Calculated properties

HSE06 gives Y$_2$PtGe [Amm2, orthorhombic] an average DOS within approximately ±0.2 eV of the Fermi level of 0.372 states/eV per atom and an average Fermi velocity of 4.791 10⁵ m/s.

rev-vdW-DF2 predicts that In$_2$TaAlB$_8$ [P6/mmm, hexagonal] has an average DOS within approximately ±0.4 eV of the Fermi level of 0.268 states/eV per atom.

MACE-MPA-0 (machine-learned potential) gives LaTaNi$_2$Ge$_2$ [P$\bar{3}$m1, trigonal] a lowest q = 0 optical phonon frequency ν$_{opt}$ (minus sign if imaginary) of 90.85 cm^-1.

In the lab, unstrained Cs2MgH4 (Pnma) shows a volume of 23.59 Å³/atom (diffraction). SevenNet-l3i5+D3(BJ) (machine-learned potential) predicts that Cs$_2$MgH$_4$ [I4/mmm, tetragonal] (under uniaxial strain of -0.8% in the [100] direction) has a mean atomic volume of 18.9 Å³ per atom.

Experiment gives unstrained AgInSe2 (I-42d) a highest zone-centre phonon of 219 cm⁻¹ (single crystal, polarised far-infrared reflectivity at room temperature). PBEsol predicts that chalcopyrite AgInSe$_2$ [I$\bar{4}$2d, tetragonal] ((110) biaxial strain, ε = +1%) (remark: without LO-TO splitting) has a highest phonon wavenumber at q = 0 (without LO–TO splitting) of 200 cm^-1.

rev-vdW-DF2 predicts that Ti$_6$CuPd [Pm$\bar{3}$, cubic] has a mean atomic volume of 15.6 Å³ per atom.

optB88-vdW predicts that Li$_2$PtH$_6$ [Fm$\bar{3}$m, cubic] ((001) biaxial strain, ε = +2.4%) has a strain energy per atom of 2.078 meV/atom and an avg. in-plane stress (+ = tension) of 1.607 GPa.

r²SCAN gives W$_2$IrNi [P4/mmm, tetragonal] (fixed W$_2$IrRh cell) an average DOS within approximately ±0.2 eV of the Fermi level of 0.842 states/eV per atom and an average Fermi velocity of 3.887 10⁵ m/s.

optPBE-vdW predicts that Bi2STeBr2 [P3m1] has a hole effective mass m$_h$* harmonically averaged over directions of 1.476 m0, an arithmetic mean of the Voigt and Reuss shear moduli of 10.02 GPa, a VRH Young's modulus of 25.63 GPa, an elastic modulus C$_{11}$ of 48.38 GPa and an elastic modulus C$_{12}$ of 18.05 GPa.

PBEsol gives Ca$_2$ZnO$_3$ [P$\bar{3}$m1, trigonal] an ε(0) of 22.6.

Stillinger-Weber (force field) gives Zn$_3$Se$_2$Te [P3m1, trigonal] a bulk modulus K of 77 GPa.

DD-r²SCANH gives YSH [P$\bar{6}$m2, hexagonal] ((11$\bar{2}$0) biaxial strain, ε = -1.6%) a calculated E$_{gap}$ of 2.70 eV.

optB88-vdW gives InCrO$_2$ [R$\bar{3}$m, rhombohedral] ((11$\bar{2}$0) biaxial strain, ε = +1%) (remark: doubtful) a spin polarization P close to the Fermi level of 64.71 %.

MACE-MPA-0 (machine-learned potential) gives Sn$_3$SiGe$_3$C$_3$ [Cm, monoclinic] (remark: doubtful: the cell and its end members may not have kept one structure) an energy relative to the composition-weighted average of Sn$_3$Si$_4$C$_3$ and Sn$_3$Ge$_4$C$_3$ in their Cm forms of 60.86 meV/atom.

HSE12s gives Nb4AsP3 [C2] (+0.75% biaxial strain in the (001) plane) a mean atomic volume of 16.2 Å³ per atom.

PBEsol predicts that VCoSi [F$\bar{4}$3m, cubic] has a lowest q = 0 optical phonon frequency ν$_{opt}$ (minus sign if imaginary) of 308.6 cm^-1, a Tr(κ$_L$)/3 at 300 K of 59.14 W/m-K and an average κ$_L$ at 300 K (isotopically pure) of 59.91 W/m-K.